Calculations on hexagonal tungsten disilicide (P6222) with DFT (r2SCAN) yield a volume per atom of 13 A^3/atom. When WSi2 (I4/mmm) is measured, the volume is 13.48 Å³/atom (diffraction). Calculations on Hf3Si5Ge (C2) with DFT (PBEsol) yield a volume per atom of 16 A^3/atom. Calculations on ZnPbSe2 (I-42d) with DFT (r2SCAN) (remark: doubtful: it relaxed to a cell whose proportions differ from the given one's by over 8%) yield a conduction-band effective mass of 0.42 m_0. With DFT (PBEsol), we obtain for Ir5CoSi3 (I-4m2) (remark: doubtful) a net magnetic moment μ of 0.1 Bohr magnetons per atom. Calculations on Pb4Ni3Pt2 (P3m1) (-2.25% biaxial strain in the (0001) plane) with hybrid DFT (HSE06) yield a N(E) within ~0.2 eV of EF of 0.372 states/eV per atom, an E_strained − E_unstrained of 13.65 meV/atom and a mean in-plane normal stress in the tension-positive convention of -5.257 GPa. With r2SCAN+D3(BJ)-ATM, we obtain for C16H6F4N2O2 (P21/c) (at 2 GPa) (remark: doubtful) a mh* (harmonic average over directions) of 3.963 m_0. With DFT (LDA), we obtain for HfSe (P63/mmc) a N(E) within ~0.2 eV of EF of 0.305 states/eV per atom. Calculations on MnRh2Sb (I4/mmm) with DFT (PBEsol) yield a K0 of 199 GPa. Calculations on MoTa2Cd (P4/mmm) with hybrid DFT (HSE06) (remark: doubtful) yield a N(E) within ~0.2 eV of EF of 0.226 states/eV per atom and an average vF of 3.852 10⁵ m/s. With hybrid DFT (HSE06), we obtain for Ni5Al4Ru (P3m1) a N(E) within ~0.2 eV of EF of 0.334 states/eV per atom, a degree of spin polarisation around EF of -22.03 % and a largest on-site spin moment of 1.150 μB. With PET-OMat-S (machine-learned potential), we obtain for NiTiSi2 (Pmmm) (on the lattice of TiPtSi2) (remark: doubtful: it relaxed to a cell whose proportions differ from the given one's by over 8%) a minimum optical phonon frequency ω_min at the Γ point (imaginary modes negative) of -83.33 cm⁻¹. With DFT (r2SCAN), we obtain for Ag3NiPt2 (C2/m) (on the lattice of Pt2NiCu3) a K0 of 418 GPa. With DFT (r2SCAN), we obtain for Hf4Ti2SiGe3 (Amm2) (-2.4% uniaxial strain along [100]) a volume per atom of 18 A^3/atom. With DFT (r2SCAN), we obtain for ZnCdMg2S4 (P1) a mh* (harmonic average over directions) of 0.548 m_0 and an energy difference ΔE with respect to the R3m ordered configuration of -11.22 meV/atom. With DFT (PBEsol), we obtain for NiLaCd2 (Cmcm) a volume per atom of 21 A^3/atom. Calculations on Co5Y2As2 (P4/mmm) (on the lattice of Y2Co5P2) with HSEsol yield a N(E) within ~0.2 eV of EF of 0.189 states/eV per atom, a degree of spin polarisation around EF of -20.45 % and a largest on-site spin moment of 1.781 μB.